Simulation summary

Task: estimate the DFT-HSE06 result for Bi₂O₂(C₄O₄) [C2/m].
Answer: computed least direct gap 3.40 eV

Q: What does DFT-HSE06 give for Zn2Si2As3P [C2]?
A: The computed least direct gap is 1.77 eV.

Q: What does r2SCAN+U+rVV10 give for Sr₂CoSbO₆ [C2/m]?
A: The computed least direct gap is 1.59 eV.

Task: estimate the DFT-HSE06 result for CuGaSeS [I212121].
Answer: computed least direct gap 1.74 eV
As measured, CuGaSeS (I-42d) has an optical gap of 1.92 eV (temperature not clearly stated, probably 77 K, absorption).

Q: What does PBE0 give for Sr4CaO5 [I4/m]?
A: The computed least direct gap is 5.72 eV, the density is 4.75 g/cm³ and the energy above competing phases is 18 meV/atom.

Task: estimate the DFT-HSE06 result for ordered AgIn₀.₅Ga₀.₅S₂ [I-42m].
Answer: computed least direct gap 1.53 eV

Task: estimate the DFT-HSE06 result for ZnSiAsP [I2₁2₁2₁].
Answer: computed least direct gap 1.84 eV and computed band gap with spin-orbit coupling 1.75 eV

Q: What does DFT-HSE06 give for NaAl₅Ti₂O₁₂ [Pbam]?
A: The computed least direct gap is 4.61 eV, the density is 3.66 g/cm³ and the energy above competing phases is -6 meV/atom.
Experiment gives it a density of 3.6 g/cm³ (single crystal, X-ray density, Weissenberg X-ray diffraction).

Task: estimate the DFT-HSE06 result for In₂(CN₂)₃ [R-3c].
Answer: computed least direct gap 3.37 eV and computed band gap with spin-orbit coupling 3.37 eV

Q: What does DFT-HSE06 give for MgB9N [R-3m]?
A: The computed least direct gap is 2.45 eV, the density is 2.62 g/cm³ and the energy above competing phases is -64 meV/atom.
In the lab, it shows a density of 2.57 g/cm³ (trigonal, X-ray density from lattice parameters).

Q: What does DFT-HSE06 give for silver orthothiophosphate [Pmn2₁]?
A: The computed least direct gap is 2.24 eV.
In the lab, it shows a band gap of 2.43 eV (powder, diffuse reflectance).

Q: What does DFT-HSE06 give for Sr₂BN₂Br [R-3m]?
A: The computed least direct gap is 4.02 eV, the density is 3.73 g/cm³ and the energy above competing phases is -52 meV/atom.
In the lab, Sr2BN2Br (trigonal) shows a density of 3.77 g/cm³ (X-ray density).

Q: What does DFT-HSE06 give for silicon monoselenide [P2₁/c]?
A: The computed least direct gap is 1.00 eV and the computed band gap with spin-orbit coupling is 0.99 eV.

Q: What does HSE06+D3 give for chalcopyrite zinc germanium diphosphide [I-42d]?
A: The computed least direct gap is 1.97 eV, the density is 4.28 g/cm³ and the energy above competing phases is -50 meV/atom.
As measured, it has a smallest direct gap of 2.34 eV (300 K, reflectance spectra) and a density of 4.17 g/cm³ (chalcopyrite).

Q: What does DFT-HSE06 give for orthorhombic lithium indium disulfide?
A: The computed least direct gap is 3.32 eV and the computed band gap with spin-orbit coupling is 3.29 eV.
In experiments on it, the band gap is 3.59 eV (298 K) and the band gap is 3.57 eV (orthorhombic, direct).

Task: estimate the DFT-HSE06 result for Zn5Te4Se [I-4].
Answer: computed least direct gap 2.29 eV

Q: What does DFT-HSE06 give for Ca₃HgO₄ [Pmmn]?
A: The computed least direct gap is 2.94 eV.

Q: What does r2SCAN+rVV10 give for Ga₃SiCN₃ [Pm]?
A: The computed least direct gap is 3.05 eV.

Task: estimate the DFT-HSE06 result for Li₂Ni₃F₈ [P4₃32].
Answer: computed least direct gap 6.09 eV

Q: What does DFT-HSE06 give for La₂ZnTi₃O₁₀ [I-4m2]?
A: The computed least direct gap is 3.89 eV, the density is 5.47 g/cm³ and the energy above competing phases is 45 meV/atom.

Task: estimate the DFT-HSE06 result for AgZnGaS₃ [Cm].
Answer: computed least direct gap 1.98 eV and computed band gap with spin-orbit coupling 1.93 eV

Task: estimate the DFT-HSE06 result for Sr₃Sc₂Ge₃O₁₂ garnet.
Answer: computed least direct gap 5.26 eV, computed band gap with spin-orbit coupling 5.25 eV, density 4.82 g/cm³ and energy above competing phases -35 meV/atom

Q: What does DFT-r2SCAN give for Rb₃MgH₅ [I4/mcm]?
A: The computed least direct gap is 3.50 eV.

Q: What does r2SCANh give for Cu₂Ti₃V(PO₄)₆ [P1]?
A: The computed least direct gap is 0.29 eV, the density is 3.36 g/cm³ and the energy above competing phases is 16 meV/atom.